formula; space group; system; functional; result; experiment
BiCuOSe; P4/nmm, no. 129; -; HSE06; calculated energy gap 1.1 eV; band gap 0.8 eV (ZrSiCuAs type, approximate)
HgGa4As4Se; Cm; temperature: 300, grain: 20; Boltzmann equation in r2SCAN; "mean κ_lat at room temperature obtained by solving the phonon Boltzmann equation with r2SCAN force constants 3.94 W/m·K; lattice thermal conductivity along the least conductive direction at room temperature (BTE, r2SCAN) 2.98 W/m·K; κL anisotropy (max/min) at room temperature from the r²SCAN phonon BTE 1.76; mean phonon Γ/ω at room temperature (r2SCAN BTE) 1.34 %; proportion of κL due to wave-like phonon tunnelling at room temperature (Boltzmann equation, r2SCAN) 2.94 %; r2SCAN orientationally averaged lattice thermal conductivity κ_lat for 20 nm grains at room temperature 1.56 W/m·K"; -
Y₃GaO₆; Cmc2₁, no. 36; -; HSE06; "electron Fermi-surface complexity factor calculated with the HSE06 hybrid functional 1; HSE06 electron effective mass along the lightest direction 0.46 m_e; largest principal electron effective mass (HSE06) 0.49 m_e; smallest HSE06 direct gap between the first and second conduction bands near the band edge 0.93 eV; assured electron Fermi-surface complexity factor Nv*K* at the HSE06 level 1; assured electron density-of-states effective mass (HSE06) 0.47 m_e"; -
KAlH₂; Cmcm, no. 63; -; strained cells' levels (r2SCAN, without spin-orbit coupling); valence-band deformation potential 3.1 eV; -
AgMg₂InS₄; Pmn2₁, no. 31; -; r2SCAN+rVV10, without spin-orbit coupling, over all directions; me* 0.25 m_e; -
RbScF₄; Cmcm, no. 63; -; r2SCAN+rVV10; "crystal density 3.29 g/cm3; decomposition energy ΔEd (compound minus competing phases) 21 meV atom⁻¹; E_coh per atom 5.34 eV per atom"; -
double perovskite La₂ZnTiO₆; -; -; HSE06; "calculated direct band gap 4.75 eV; crystal density 6.56 g/cm3; decomposition energy ΔEd (compound minus competing phases) 25 meV atom⁻¹"; band gap 3.9 eV (powder, diffuse reflectance)
LaSnO; P4/nmm, no. 129; -; r2SCAN; "mean interband contribution to Im ε between 800 and 2500 nm 10.0; average 700–1350 nm optical absorption per particle volume for a small spherical nanoparticle in water 4.5 μm² per μm³; average 400–700 nm optical absorption per particle volume for a small spherical nanoparticle in water 17.3 μm² per μm³"; -
Ba4TiO6; R-3c; -; r2SCAN; calculated direct band gap 3.19 eV; -
BiPd₂Te₂; P6₃/mmc, no. 194; -; rev-vdW-DF2; volume 24 A^3/atom; -
Fe5(PO4)4; P-1; -; Boltzmann equation in r2SCAN; "proportion of the phonon thermal conductivity due to interband tunnelling at room temperature in r2SCAN 18.67 %; mean relative phonon linewidth at room temperature (r2SCAN) 3.3 %"; -
AlTi₂O₅; Cmcm, no. 63; -; HSE06; "calculated direct band gap 1.62 eV; crystal density 3.87 g/cm3; decomposition energy ΔEd (compound minus competing phases) 27 meV atom⁻¹"; -
Na13Cd2; P-1; (012) surface; r2SCAN+rVV10; specific surface energy 0.3 J m⁻²; -
xenotime YPO₄; -; -; r2SCAN0; calculated energy gap 9.1 eV; optical gap 8.55 eV (powder, 7 K, exciton peak in VUV luminescence excitation spectrum)
LaMn2Si2; I4/mmm; -; Meep, on r2SCAN; "wire-grid PER at 365 nm 27.2 dB; WGP transmittance at 365 nm 65 %"; -
HfTa2Te6; C2/m; -; r2SCAN+rVV10; formation energy from the elements -0.6 eV per atom; -
MgCdSn2As4; I-4; -; HSE06; calculated energy gap 0.8 eV; -
Ba₃OTe₂; P4/nmm, no. 129; -; r2SCAN; "shear modulus of elasticity 10 GPa; Young's modulus 27 GPa"; -
Sm₃AuO₆; P1̄, no. 2; -; HSE06; "high-frequency relative permittivity 4.37; min. optical phonon freq. (Γ point) 71 cm^-1; wavenumber of the highest vibrational mode at the Brillouin zone center with TO–LO splitting 685 cm^-1"; -
Fe8Co; I4/mmm; -; Meep, on r2SCAN; "wire-grid PER at 193 nm 6.2 dB; WGP transmittance at 193 nm 22 %"; -
antiperovskite Mn3CuN; Pm-3m; -; r2SCAN; bulk modulus B 133 GPa; -
Y₄GeN₃; P6₃/mmc, no. 194; -; r2SCAN; magnetization M 0.0 μB/atom; -
Sr₂TmNbO₆; Imm2, no. 44; gap: G0W0, wavelength: 193, thickness: 500; r2SCAN with independent particles and G0W0's gap, at long wavelengths; "static refractive index in the independent-particle approximation 1.95; long-wavelength birefringence in the independent-particle approximation 0.004"; -
Mg₄In₃; Immm, no. 71; -; r2SCAN, from the optical spectrum; plasma frequency ωp of the free electrons 8.23 eV; -